Compound	Symmetry	System	Theory	Remark	Result	experimental value
hexagonal Ta$_{2}$Ru$_{2}$VN$_{5}$	P$\bar{6}$m2	-	PET-OMat-S (machine-learned potential)	-	formation energy from the elements -0.38 eV per atom	-
tetragonal TlInSeCl$_{6}$	I$\bar{4}$	same cell size and shape as TlInSeBr$_{6}$	r2SCAN meta-GGA	-	average nearest-neighbour interatomic distance 2.652 angstrom; average distance from the Cl site to the atoms in its nearest-neighbour shell 2.432 angstrom	-
cubic Si	Ia$\bar{3}$	under biaxial strain of +0.5% in the (110) plane	spline MEAM (force field)	without LO-TO splitting	maximum zone-center phonon frequency (no LO-TO splitting) 575 cm-1	unstrained Si (diamond cubic, Fd-3m): highest zone-centre phonon 520 cm⁻¹ (single crystal, micro-Raman)
tetragonal SrAuLiSi$_{2}$	I$\bar{4}$m2	-	PET-OMAD-S (machine-learned potential)	-	isotropic shear modulus μ (Hill approximation) 47.49 GPa; polycrystalline Young's modulus (Hill) 115.8 GPa; elastic stiffness constant C$_{11}$ 125.6 GPa; elastic stiffness constant C$_{12}$ 24.63 GPa; elastic stiffness constant C$_{13}$ 50.55 GPa; elastic stiffness constant C$_{33}$ 117.9 GPa	-
Ca6Si2SO	C2/m	-	r2SCAN+rVV10	-	electron effective mass m* 0.25 m_0	-
HfAuZn2	Immm	-	DFT (PBEsol)	-	N(E) within ~0.4 eV of E$_{F}$ 0.476 states/eV per atom; largest normal-mode wavenumber at the simulation cell's Brillouin-zone center 204.6 cm-1	-
InAl3N4	Amm2	-0.8% uniaxial strain along [100]	DFT (PBEsol)	-	strain energy 0.620 meV atom⁻¹; applied uniaxial stress (σ > 0 for tension) -2.088 GPa	-
tetragonal Cs$_{2}$TiBr$_{5}$I	I4mm	-	HSE06 hybrid DFT	-	formation energy from the elements -1.67 eV per atom	-
cubic NiAgAl$_{2}$	Fm$\bar{3}$m	-	DFT (PBEsol)	-	calculated E$_{g}$ 0.00 eV	-
rhombohedral Sn$_{4}$S$_{7}$Te	R3m	-	PET-OMat-S (machine-learned potential)	-	isotropic shear modulus μ (Hill approximation) 23.53 GPa; polycrystalline Young's modulus (Hill) 57.76 GPa; elastic stiffness constant C$_{11}$ 68.33 GPa; elastic stiffness constant C$_{12}$ 16.83 GPa; elastic stiffness constant C$_{13}$ 16.54 GPa; elastic stiffness constant C$_{33}$ 82.44 GPa	-
trigonal Li$_{2}$BaSe$_{2}$	P$\bar{3}$m1	-	PET-OMat-S (machine-learned potential)	-	formation energy from the elements -1.55 eV per atom	-
Li2AgAs	P63/mmc	-	r2SCAN+SOC	-	N(E) within ~0.2 eV of E$_{F}$ 0.045 states/eV per atom	-